formula & space group & system & method & remark & result & measured \\
\hline
unsupported 5-cation-layer ZrO2 (-111) slab cleaved from the monoclinic P21/c phase & - & with 4 HF taken up on each face per 44 Å² cell & one-shot HSE06 on r²SCAN+rVV10 orbitals and geometries & this method missed its lab check; sensitive to the arrangement of H; the k-mesh can miss a band edge & ionisation energy (from the bulk band edge, mean of both faces) 7.47 eV & - \\
hydroxylated monoclinic HfO2 (-111) facet with 2.3 terminal OH and 2.3 μ-OH groups per nm² & - & Br atom (in Br3Hf; bonded to Hf, and to Hf of the surface; Br-Hf 2.66 Å, Br-surface Hf 2.87 Å) of the adsorbed product of the step O-H* + HfBr4 → O-HfBr3* + HBr, coverage 0.76 per nm² & r²SCAN ΔSCF on r²SCAN+rVV10 geometries & not checked against measurements; the product may have lower forms & core-level Br 3d5/2 binding-energy shift (relative to Br bonded to Hf in gaseous HfBr4) -2.09 eV; initial-state part of the Br 3d5/2 shift (relative to Br bonded to Hf in gaseous HfBr4) -0.95 eV; final-state (screening) part of the Br 3d5/2 shift (relative to Br bonded to Hf in gaseous HfBr4) -1.14 eV & - \\
two-atom system of uncharged O and Au in free space & - & lowest electronic state found, the interaction energy over the bare nuclei's repulsion & scalar-relativistic r²SCAN & not checked against measurements & screening function (0.2 Å apart) 0.217; screening function (0.25 Å apart) 0.168; screening function (0.3 Å apart) 0.130; screening function (0.35 Å apart) 0.102; screening function (0.4 Å apart) 0.0808; screening function (0.45 Å apart) 0.0652 & - \\
4H-SiC & P63mc & Zn replacing Si (Zn_Si), in its lowest form at each charge & HSE06 & not checked against measurements & relaxation volume (charge -1, Fermi level at the valence band top) 5.5 Å³; relaxation volume (charge -1, Fermi level at the conduction band bottom) 5.1 Å³; slope of the formation energy with tensile biaxial strain in the (001) plane (charge -1, Fermi level at the valence band top) -86 meV/%; slope of the formation energy with tensile strain under uniaxial stress along [100] (charge -1, Fermi level at the valence band top, minimum over orientations) -70 meV/%; slope of the formation energy with tensile strain under uniaxial stress along [100] (charge -1, Fermi level at the valence band top, maximum over orientations) -16 meV/% & - \\
AlN & - & B replacing Al (B_Al), charge +1, spin 1/2, about Cs symmetry, nucleus: N with 1 B at 1.53 Å and 3 Al at 1.95 to 1.99 Å, 3.18 Å from the atom with the most spin & r²SCAN on HSE06 geometries & - & quadrupole coupling eQVzz/h of ¹⁴N -1.28 MHz; net spin on the atom (in its Voronoi cell) 0.021 electrons & - \\
Si(100)-(2×1), with one H on each dimer atom & - & reaction Ru(tmm)(CO)3 → Ru(tmm)(CO)2* + CO (Ru(tmm)(CO)3 = tricarbonyl(trimethylenemethane)ruthenium) at a full inhibitor layer of butylphosphonic acid (bound by BuPO3H2 + H* → PC4H10O3* + H2; 5.1 per nm²), 1.18 nm² cell, gas at 10 Pa & transition-state theory on optB88-vdW//r²SCAN+rVV10 & not checked against measurements; a surface atom is drawn up, over an unknown barrier; from a constrained structure, not a true saddle; its electronic state is in doubt; other bonds change too; the final products' energy is unknown; with estimated vibrations & log10 of the net rate per site in s⁻¹, ignoring competing reactions (150 °C) -55.0; log10 of the net rate per site in s⁻¹, ignoring competing reactions (250 °C) -44.4; log10 of the net rate per site in s⁻¹, ignoring competing reactions (350 °C) -37.1 & - \\
dissociative electron attachment to gas-phase SiHClI2 yielding SiHClI⁻ + I & - & - & ωB97M-V//ωB97X-D3(BJ) & not checked against measurements & thermochemical threshold energy at 0 K 0.34 eV & - \\
TiN(111), with a full layer of O in the places of the next N, and H on one O in three & - & reaction O-H* + RuCp2 → O-Ru(C5H5)* + CpH (RuCp2 = bis(cyclopentadienyl)ruthenium), 0.93 nm² cell & r²SCAN+rVV10 & this method missed its lab check on barriers; the path was followed in a higher electronic state & activation barrier (from the adsorbed state) 2.40 eV; transition-state energy (relative to the separated reactants) 1.44 eV & - \\
ZrCuSiP & P4/nmm & - & r²SCAN & - & lattice constant a 3.577 Å; lattice constant c 9.512 Å & a = 3.566, c = 9.421 Å (powder X-ray diffraction) \\
amorphous 5:1:6 indium-gallium-zinc oxide & - & In atom (bonded to 4 O; to 5 O without the defect; 3.24 Å from the defect) at an O vacancy (charge +2; the missing O was bonded to 3 In; nearest metals In at 2.3 Å, In at 2.5 Å, In at 3.0 Å, In at 3.2 Å and In at 3.3 Å) & HSE06 on r²SCAN geometries & such values missed their lab check, which had only other elements; a learned potential made the glass; includes a lasting rearrangement of the glass & quadrupole coupling C_Q of ¹¹⁵In -189 MHz & - \\
PH3 on an amorphous Al2O3 film surface with [OH] = 7.2 nm⁻² & - & coverage 0.90 per nm², intact & r²SCAN+rVV10 & not checked against measurements; one small patch, and a learned potential made the glass; the surface is metastable, as it has a lower form & adsorption energy (negative if bound) -0.50 eV & - \\
B2 NiAl & Pm-3m & Sc on Ni's site & PBEsol & not checked against measurements & isotropic principal value of the elastic dipole (positive if it expands the crystal) 14.7 eV & - \\
reaction Al(hfac)(CH3)* → Al(hfac)* + CH3* on Rh(111) & - & hfac: hexafluoroacetylacetonate & RPBE//rev-vdW-DF2 & this method puts whole depositions too far uphill & reaction energy (each species adsorbed separately) 0.77 eV & - \\
InGaZnO4 (amorphous, low density, 4.75 g/cm³) & - & Zn atom (bonded to 4 O; 2.81 Å from the defect) at an O vacancy holding two H (charge +2; as one H on metal and a hydroxyl; the missing O was bonded to 1 Ga and 2 Zn; nearest metals Ga at 1.8 Å, Zn at 2.5 Å, Zn at 2.8 Å, In at 3.1 Å and Ga at 3.7 Å) & r²SCAN & such values missed their lab check; a learned potential made the glass & quadrupole coupling C_Q of ⁶⁷Zn 25.4 MHz; field-gradient asymmetry η 0.59 & - \\
SiCl2F* ⟶ SiCl2* + F* at the Si-terminated (011) facet of IrSi (lattice constants b < a < c) & - & - & optB88-vdW//rev-vdW-DF2 & not checked against measurements & reaction energy (each species adsorbed separately) -0.50 eV & - \\
tungsten substituted for titanium at the (011) twin boundary in C54-structured TiSi2 & - & one solute atom per 1.13 nm², with a the shortest axis and c the longest & RPBE & not checked against measurements & segregation energy from a substitutional site in bulk TiSi2 (negative if bound) (most stable site) 0.08 eV & - \\
F⁻ loss from gaseous TiF4(thf) upon electron attachment to leave TiF3(thf) & - & thf: tetrahydrofuran & ωB97M-V//ωB97X-D3(BJ) & not checked against measurements & thermochemical threshold energy at 0 K 1.91 eV & - \\
gas-phase reaction AsEt → As + Et & - & - & a collision-limit estimate on PBE0-D3(BJ) & not checked against measurements & log10 of an upper bound on the high-pressure rate constant in s⁻¹ (200 °C) -7.8; log10 of an upper bound on the high-pressure rate constant in s⁻¹ (300 °C) -3.6; log10 of an upper bound on the high-pressure rate constant in s⁻¹ (400 °C) -0.6 & - \\
LiPd & P-6m2 & (0001) top surface, current along [11-20], single crystal with fully diffuse surfaces & r²SCAN + a Boltzmann size-effect model & not checked against measurements; its bulk resistivity comes from a calculation that missed its lab check & thin-film resistivity at 295 K (5 nm thick) 4.35 μΩ cm; thin-film resistivity at 295 K (10 nm thick) 3.39 μΩ cm; thin-film resistivity at 295 K (20 nm thick) 2.87 μΩ cm & - \\
O2 adsorbed on hydroxylated hexagonal La2O3(0001), with 10.0 OH per nm² & - & coverage 0.83 per nm², intact & HSE06-D3//r²SCAN+rVV10 & not checked against measurements; one of several forms of this termination; the surface is metastable, as it has a lower form & adsorption energy (negative if bound) -0.13 eV & - \\
(Sr, Ge)-codoped w-AlN with Sr on 4.17% and Ge on 4.17% of cation sites & - & stress-free, one quasi-random Al44Sr2Ge2N48 cell, single domain & HSE06 & not checked against measurements & piezoelectric constant e33 1.50 C/m²; piezoelectric constant e31 -0.52 C/m²; piezoelectric constant e15 -0.37 C/m²; piezoelectric constant e31,f of a clamped film -0.98 C/m² & - \\
the gas-phase dissociative electron attachment e⁻ + MgCl(OiPr) → MgCl⁻ + OiPr & - & - & CCSD(T)//ωB97X-D3(BJ) & not checked against measurements & thermochemical threshold energy at 0 K 2.67 eV & - \\
B2 IrAl & Pm-3m & - & r²SCAN + Boltzmann transport with electron-phonon scattering & this method missed its lab check on Hall coefficients for a constant mean free path & ordinary weak-field Hall coefficient at 295 K (negative if electron-like) 2.70 ×10⁻¹⁰ m³/C; phonon-limited Hall mobility at 295 K 86 cm²/(V s) & - \\
first transition state in the aqueous cleavage of the Zr-N bond of Zr(OH)3-NHZr(OH)3 (a cluster model of the oxidised surface of a nitride of Zr) by HF & - & 3 further explicit waters, etchant at 1 mol/L, a path on which the metal first binds the new group; at this point: Zr-F forms & ωB97M-V/SMD//B3LYP-D4 & - & Zr-N Wiberg bond order (bond to the leaving group) 0.57; intrinsic atomic orbital charge on the central Zr 1.79 e; intrinsic atomic orbital charge on the leaving N -0.98 e; Zr-F Wiberg bond order (forming bond) 0.07 & - \\
monoclinic (P21/c) ZrO2 with Y on 12.5% and Ce on 6.25% of cation sites and compensating vacancies on 3.12% of O sites & - & stress-free, one quasi-random Zr26Y4Ce2O62 cell & HSE06 & not checked against measurements & mean optical permittivity 4.39 & - \\
amorphous 1:3:2 indium-gallium-zinc oxide & - & Zn atom (neighbours O at 1.90, 1.94, 2.00 and 2.03 Å; nearest metal Ga at 2.87 Å; 4.66 Å from the defect) at an O vacancy (charge +1; the missing O was bonded to 3 Ga; nearest metals Ga at 1.7 Å, Ga at 1.8 Å, Ga at 1.9 Å, Zn at 3.5 Å and Zn at 3.5 Å) & LAK on r²SCAN geometries & not checked against measurements; a learned potential made the glass; the isotropic part lacks core polarization; this form is never the stable one in HSE06 & isotropic ⁶⁷Zn hyperfine coupling 16.6 MHz; principal ⁶⁷Zn hyperfine value (smallest in size) 15.5 MHz; principal ⁶⁷Zn hyperfine value (middle in size) 16.0 MHz; principal ⁶⁷Zn hyperfine value (largest in size) 18.2 MHz & - \\
amorphous 2:1:1 indium-gallium-zinc oxide & - & O atom (bonded to 1 In and 3 Zn at 1.97 to 2.16 Å), defect-free, quenched sample 5 & r²SCAN & such values missed their lab check; a learned potential made the glass & quadrupole coupling C_Q of ¹⁷O 3.05 MHz; field-gradient asymmetry η 0.51 & - \\
AsH3 on the clean rutile SnO2(110) surface & - & coverage 0.78 per nm², intact & r²SCAN+rVV10 & at best metastable, as a reacted form is lower in r2SCAN+rVV10 & deformation energy of the surface 0.20 eV; deformation energy of the adsorbate 0.17 eV; interaction energy of the deformed adsorbate and surface -1.50 eV; nonlocal dispersion term of the adsorption energy -0.23 eV; zero-point energy change on adsorption 0.08 eV; highest harmonic wavenumber of the adsorbate 2311 cm-1 & - \\
amorphous 10:1:1 indium-gallium-zinc oxide & - & O atom (bonded to 3 In and 1 Zn; to 2 In and 1 Zn without the defect; 3.29 Å from the defect) at an O vacancy holding one H (charge +1; as H on metal; the missing O was bonded to 3 In and 1 Zn; nearest metals In at 2.1 Å, In at 2.2 Å, Zn at 2.4 Å, In at 2.8 Å and In at 3.4 Å) & LAK on r²SCAN geometries & such values missed their lab check; a learned potential made the glass & quadrupole coupling C_Q of ¹⁷O 2.85 MHz & - \\
[Fe(C2H3O2)(OH)(H2O)4]⁺ cation in water & - & octahedral, sextet, ligand bound by 1 carboxyl O; ligand, in any protonation state: acetate & ωB97M-V/SMD//B3LYP-D4 with no outer waters & - & HOMO energy -10.538 eV; LUMO energy (may be a diffuse state) -1.236 eV; continuum solvation energy -340.3 kJ/mol; dipole moment (about the center of mass) 11.20 D & - \\
gaseous AlH(NEtMe2) & - & name: (ethyldimethylamine)hydridoaluminium & ωB97M-V//ωB97X-D3(BJ) & not checked against measurements; more diffuse functions might bind the anion more; the ion is at best metastable & anion vertical detachment energy (the anion is in loosely held pieces) 0.16 eV & - \\
W(110) (clean surface) & - & reaction FC6H4NH2 → C6H5FN* + H* (by C-H scission), 1.13 nm² cell & optB88-vdW//r²SCAN+rVV10 & not checked against measurements & reaction energy (from the separated reactants to the adsorbed products) -2.84 eV & - \\